Computed values

A H–O defect pair (H<sub>i</sub>–O<sub>i</sub>) in hexagonal La<sub>2</sub>O<sub>3</sub> (space group P-3m1) (lowest-energy configuration for each charge state) was studied in HSE06 (remark: the same atoms are lower as another defect; the pair may not be bound; not checked against measurements), where its relaxation volume in charge state +2 with the Fermi level at the valence band maximum equals 23.4 Å3 and its relaxation volume in charge state +2 with the Fermi level at the conduction band minimum equals 25.0 Å3.
Within r2SCAN-D4/SMD//B3LYP-D4, the splitting of the silicon–nitrogen bond of Si(OH)<sub>2</sub>-NH in the Si(OH)<sub>2</sub>NH(SiH<sub>2</sub>NH)<sub>3</sub> ring, a molecular model of silicon nitride, on reaction with OH⁻ in water (1 M etchant, 3 more waters treated explicitly, associative channel) (remark: this method missed its lab check) is found to have a relative Gibbs energy of the pre-reactive complex (25 °C, separated reactants as zero) of -13.8 kJ/mol, a Gibbs free energy of the first transition state (Si-O bond formation and H transfer) relative to the separated reactants at 25 °C of 42.6 kJ/mol, a Gibbs energy change from the separated reactants to the first intermediate (adduct) at 25 °C of 7.5 kJ/mol, a ΔG of the second intermediate vs. separated reactants (adduct, 25 °C) of 52.1 kJ/mol and a relative Gibbs energy of the post-reaction complex (25 °C, separated reactants as zero) of -38.8 kJ/mol.
Within r2SCAN, an O atom (bonded to 3 In at 2.07 to 2.13 Å) in amorphous phase of In-Ga-Zn-O with 2:1:2 cation stoichiometry (quenched structure 4, no defects) (remark: such values missed their lab check; a learned potential made the glass; the sign means little, as η is near 1) is found to have a nuclear quadrupole coupling constant C_Q of ¹⁷O of -4.95 MHz and an asymmetry parameter η of the electric field gradient tensor of 0.99.
Within ωB97M-V/SMD//B3LYP-D4, the fourth transition state in the aqueous oxidation of the Si-Si bond of Si(SiH3)F2-SiH3 (a cluster model of silicon) by HO2⁻ (3 further explicit waters, etchant at 1 mol/L, multistep oxidation; at this point: Si-O forms, Si-Si breaks, O-O breaks and H transfer) is found to have a Si-Si WBO (bond to leaving group) of 0.65, an IAO-derived charge of the silicon center of 1.34 e and a partial charge on the leaving silicon from intrinsic atomic orbital analysis of 0.25 e.
monoclinic (P21/c) Hf0.5Zr0.5O2 (clamped to the polar phase's (011) plane at -3% biaxial strain, in its own lowest orientation, one quasi-random Hf16Zr16O64 cell) was studied in LDA (remark: not checked against measurements), where its theoretical band gap equals 3.94 eV.
the gas-phase ion-pair formation e⁻ + HfCp2Br2 → HfCp2Br⁺ + Br⁻ + e⁻ was studied in r2SCAN-D4//ωB97X-D3(BJ) (remark: not checked against measurements), where its 0 K thermochemical threshold energy equals 6.61 eV.
Within r2SCAN+rVV10, TaCl5 adsorbed on a full inhibitor layer of (dimethylamino)trimethylsilane (bound by SiMe3(NMe2) + H* → SiC3H9* + C2H7N; 2.8 per nm²) on amorphous SiO<sub>2</sub> with 4.1 OH per 100 Å² of surface (1.45 nm² supercell) (remark: not checked against measurements; one patch of a glass that a learned potential made; the slab has a lower form) is found to have a non-dissociative adsorption energy (negative if bound) of -0.53 eV.
A free-standing 0.67 nm thick (110) film of W (space group Im-3m) (3 layers of atoms, upper face decorated with ordered hydrogen adatoms at an areal density of 7 nm⁻²) was studied in PBEsol + non-self-consistent spin-orbit coupling on rescaled r2SCAN geometries, where its Fermi-level DOS normalized per conductor atom equals 0.708 states/(eV atom).
Within r2SCAN+rVV10//rev-vdW-DF2, cyclo[C(CH)CHCHCHCH] adsorbed on Ir(111) (remark: the same calculation in rev-vdW-DF2 missed its lab check) is found to have a formation energy referenced to gas-phase CH<sub>4</sub> and H<sub>2</sub> of 5.70 eV.
Within r2SCAN+rVV10, the reaction H* + H* → H2(g) (recombinative desorption) at neighbouring atoms of two dimers in one row (Ge-H and Ge-H) on otherwise clean Si(001)-2×1, with its top three layers of Ge (2.36 nm² surface cell) is found to have a zero-point vibrational energy correction to the barrier height of -0.07 eV.
Nb in an interstitial position in diamond cubic Si (charge 0, spin 1/2, about C3v symmetry, nucleus: Si with 4 Si at 2.32 to 2.48 Å and 1 Nb at 2.46 Å, 2.46 Å from the atom with the most spin, mean of 3 alike) was studied in r2SCAN on HSE06 geometries (remark: sensitive to the k-mesh; rough, as it's sensitive to the k-mesh; the isotropic part lacks core polarization), where its A<sub>iso</sub>(²⁹Si) equals 10.1 MHz and its silicon-29 dipolar hyperfine coupling constant (A∥ − A<sub>iso</sub>)/2 equals -0.34 MHz.
AuSn<sub>2</sub> (space group Pbca) (r2SCAN-optimized geometry with lattice parameters a < b < c) was studied in LAK, where its ⟨v<sub>F</sub>⟩ equals 6.12 ×10⁵ m/s.
near-surface O out-diffusion in Rh(110) (1.6 O nm⁻², initial state: lowest-energy site 2.15–4.3 Å deep, final state: lowest-energy site ≤ 2.15 Å deep) was studied in BEEF-vdW + harmonic transition-state theory on rescaled rev-vdW-DF2 geometries and vibrations, where its log₁₀(k/s⁻¹) at 200 °C equals 2.8, its log₁₀(k/s⁻¹) at 300 °C equals 4.7 and its log₁₀(k/s⁻¹) at 400 °C equals 5.9.
a single Co adatom on Co(0001) with Ge in a quarter of its top layer was studied in r2SCAN+rVV10 (remark: not checked against measurements; the added element's arrangement is assumed), where its activation energy for adatom exchange with a surface atom equals 0.828 eV.
Within ωB97M-V//ωB97X-D3(BJ), the electron-induced loss of a singly charged hydrogen cation from gas-phase CH<sub>2</sub>SiH<sub>3</sub> leaving neutral SiH<sub>3</sub>CH and 2 free electrons (parent molecule: silylmethyl radical) (remark: not checked against measurements) is found to have a 0 K thermochemical threshold energy of 17.83 eV.
an orthorhombic (Pca2_1) Hf<sub>0.5</sub>Zr<sub>0.5</sub>O<sub>2</sub>(001) ferroelectric capacitor with Ti-terminated TiN(111) electrodes at zero bias (10 cation layers, ordered alloy, rock-salt TiN strained to match the film, abrupt interfaces, single domain, polarization referenced to cubic fluorite) was studied in RPBE on r2SCAN+rVV10 geometries (remark: the same calculation in r2SCAN+rVV10 missed its lab check; includes any change in the interface's bonding), where its Φ<sub>n</sub>(P away from electrode) − Φ<sub>n</sub>(P toward electrode) equals 0.31 eV.
a freestanding (-111)-oriented monoclinic HfO<sub>2</sub> (P21/c) thin film with a thickness of 6 cation layers (2×1 cell, bare, doped with 1 Si for Hf per 87 Å² cell, dopants in the middle layers) was studied in one-shot HSE06 on r2SCAN+rVV10 orbitals and geometries (remark: not checked against measurements; the k-mesh can miss a band edge), where its ionisation energy I measured to the upper of the slab's two vacuum levels equals 7.61 eV, its ionization energy of the surface with the lower vacuum level equals 7.37 eV, its electron affinity (E<sub>vac</sub> − E<sub>C</sub>), higher-E<sub>vac</sub> face equals 2.38 eV, its electron affinity (EA) on the lower-vacuum-level side equals 2.15 eV and its theoretical band gap (counting any surface states) equals 5.23 eV.
The ligand transfer O* + BBr3 → O-BBr2* + Br*, which hands Br to a top Mo atom (originally bonded to 6 O) on MoO<sub>3</sub>(010) (α phase, bare surface) (1.29 nm² surface cell) was studied in rev-vdW-DF2//r2SCAN+rVV10 (remark: not checked against measurements; a higher saddle may lie on the way; the saddle covers only a later part of the step; the slab may be too thin), where its relative energy of the transition state, with the separated reactants as zero equals 0.21 eV.
Within PBEsol, Ruddlesden-Popper Sr4Ti3O10 ((001) film at +3% biaxial strain, space group Aea2) (remark: not checked against measurements; the Ruddlesden-Popper cell can't hold tilts that may lower it) is found to have a minimum Γ-point optical phonon wavenumber (34-atom cell, without LO/TO splitting) of 63 1/cm and a highest Γ-point optical phonon frequency (34-atom cell, without LO-TO splitting) of 788 1/cm.
Within r2SCAN, Co substituting for Al at the coincidence interface of RuAl(110) with Ti-terminated TiN(111) (lowest-energy site, one solute atom per 1.64 nm², 13:21 surface unit cell match, twist angle 11.3°, TiN strain 1.7% and -1.2%) (remark: an idealized interface, with no sites tried inside the TiN) is found to have a shortest Co–Ti interatomic distance involving the solute of 2.47 Å, a shortest Co–Ru interatomic distance involving the solute of 2.50 Å, a shortest Co–Al interatomic distance involving the solute of 2.89 Å, a q<sub>Bader</sub> of the Co solute of -0.01 e, a Hirshfeld magnetic moment of the Co solute of 1.94 μ_B and a cobalt solute atomic volume from Voronoi analysis of 13.8 Å3.
the TiSi<sub>2</sub>(011) surface (space group Fddd) (outer planes as cut: Si2/Ti2/Si2/Si2 at depths of 0.0/1.0/1.9/3.0 Å, axes: 4.8 × 8.3 × 8.5 Å) was studied in optB88-vdW//rev-vdW-DF2 (remark: not checked against measurements), where its WF equals 5.04 eV. In the lab, TiSi2 (Fddd) shows a work function of 4.53 eV (photoemission in ultrahigh vacuum).
layered hexagonal (held flat) Al0.75Sc0.25N with La on 12.5% of the cation sites (stress-free, one quasi-random Al30Sc12La6N48 cell) was studied in PBEsol (remark: not checked against measurements), where its energy relative to the wurtzite-type (B4) structure equals 120.2 meV per formula unit.
Within harmonic transition-state theory on rev-vdW-DF2, the reaction Ta(HBr)N* → TaN* + HBr* on N-terminated ε-TaN(10-11) (remark: this method missed its lab check on barriers; further bonds break past the saddle) is found to have a 200 °C forward rate constant, log10(k/s⁻¹) of 4.2, a 300 °C forward rate constant, log10(k/s⁻¹) of 5.6, a 400 °C forward rate constant, log10(k/s⁻¹) of 6.7 and a base-10 logarithm of the per-site reverse rate constant in s⁻¹ at 300 °C and unit coverages of 3.7.
Within r2SCAN, SrCu<sub>2</sub>Ga (space group R-3m) (r²SCAN geometry) is found to have a ⟨v<sub>F</sub>⟩ of 8.62 ×10⁵ m/s.